Calculated properties

formula; space group; system; experimental value; theory; remark; result
rhombohedral AlBAs2; R3m; -3% uniaxial strain along [1-100]; -; PBEsol on HSE06 bands with spin–orbit coupling; doubtful; "longitudinal electron mobility (parallel to stress, 300 K) 504.7 cm²/Vs; isotropically averaged hole mobility (T = 300 K) 640.4 cm²/Vs; μ_h along the stress axis at room temperature 1230 cm²/Vs; mean hole mobility transverse to the applied stress at room temperature 345.7 cm²/Vs"
rhombohedral ordered Sn0.4Si0.4Ge0.2; R3m; -; -; DFT-PBEsol; -; heat of formation 0.12 eV atom⁻¹
Al3B4N7; R3m; at 10 GPa; -; DFT-PBEsol; without LO-TO splitting; maximum zone-center phonon frequency (no LO-TO splitting) 1257 cm-1
cubic LaAlCl6; Fm-3m; -; -; EV93; -; conduction-band effective mass 5.39 m0
SiTe; Cmc21; -; -; r2SCAN+rVV10; -; mean atomic volume 28.7 Å³ per atom
trigonal In3GaAl2N6; P3m1; +2.4% biaxial strain in the (0001) plane, other dimensions held; -; hybrid DFT (HSE06); -; softest optical mode frequency at q = 0 (negative if unstable) 59.98 cm-1
monoclinic PSI; C2/m; -; -; r2SCAN+D3(BJ); -; mean atomic volume 26.0 Å³ per atom
YSc2InN4; Pmm2; -2% biaxial strain in the (010) plane; -; DFT (r2SCAN); -; "longest center-to-vertex distance in the Sc coordination polyhedron 2.364 Å; lattice strain perpendicular to the (010) planes 1.409 %"
monoclinic KLa2NbO6; C2/m; -1.5% biaxial strain in the (010) plane; -; r2SCAN+D3(BJ); -; "E_strained − E_unstrained 4.913 meV atom⁻¹; mean biaxial stress (tension positive) -3.441 GPa"
Ba2CaSrTaNbO9; P3m1; -; -; AM05; -; mean atomic volume 15.3 Å³ per atom
trigonal AuPbBi; P3m1; -; -; DFT (r2SCAN); doubtful: it relaxed to a cell whose proportions differ from the given one's by over 8%; bulk modulus B_0 23 GPa
orthorhombic V2PdSi2; Immm; -; -; hybrid DFT (HSE06); -; heat of formation -0.50 eV atom⁻¹
cubic InLiSn; F-43m; -; volume = 24.80 Å³/atom (diffraction); WC; -; mean atomic volume 22.4 Å³ per atom
tetragonal ordered Al0.25Ga0.75Y; P4/mmm; -; -; AM05; -; near-Fermi-level density of states (DOS, window half-width ≈ 0.2 eV) 0.416 states/eV per atom
rhombohedral FeCo3; R-3m; -; -; DFT-PBEsol; -; mean atomic volume 10.6 Å³ per atom
trigonal ordered Cd0.75Zn0.25S0.5Te0.5; P3m1; at 6 GPa; -; DFT (r2SCAN); without LO-TO splitting; maximum zone-center phonon frequency (no LO-TO splitting) 340 cm-1
rhombohedral Ba3Lu4O9; R3; -; -; DFT-PBEsol; -; "softest optical mode frequency at q = 0 (negative if unstable) 32.61 cm-1; relative permittivity ε_r (electronic contribution, averaged over directions) 4.402; polarization-averaged long-wavelength refractive index 2.098; optical birefringence (extraordinary minus ordinary) 0.039"
rhombohedral AlSiP; R3m; -; -; hybrid DFT (HSE06); -; calculated E_g 1.77 eV
β-cristobalite SiO2; I-42d; -; SiO2 (P3221): volume = 12.57 Å³/atom (diffraction); DFT-PBEsol; -; mean atomic volume 15.4 Å³ per atom
cubic BeZn3S4; P-43m; -; -; DFT-PBEsol; -; heat of formation -0.88 eV atom⁻¹
tetragonal ordered In0.5Ga0.25Al0.25Sb; I-4; -; -; DFT (r2SCAN); -; conduction-band effective mass 0.04 m0
monoclinic Ga3AlBi3As; Pm; -; -; DFT (r2SCAN); -; near-Fermi-level density of states (DOS, window half-width ≈ 0.2 eV) 0.056 states/eV per atom
FePd; I41/amd; +1% biaxial strain in the (001) plane, other dimensions held; -; hybrid DFT (HSE06); without LO-TO splitting; maximum zone-center phonon frequency (no LO-TO splitting) 237 cm-1
Zr4InC2S; P-6m2; -; -; hybrid DFT (HSE06); -; near-Fermi-level density of states (DOS, window half-width ≈ 0.2 eV) 0.174 states/eV per atom